Computed values

zinc-blende GaP (F-43m), (110) surface, 5.8 Å film / rSCAN / VBM depth below vacuum 5.74 eV; vs experiment: ionisation energy = 5.95 eV ((110) face)
Si₂N₂O, thin (110)-oriented layer, approximately 9 Å thick, with P on the outermost N sites / PBEsol / VBM depth below vacuum 5.82 eV
PbSe (Cmcm), 2D slab, 2 ML / HSE06@PBE / VBM depth below vacuum 4.78 eV
NaCl-type SnSe, (110) slab, 8.4-Å-thick slab / PBEsol / VBM depth below vacuum 4.56 eV; vs experiment: SnSe (orthorhombic (GeS-type, Pnma)): ionisation energy = 4.92 eV ((100) face, XPS secondary cut-off)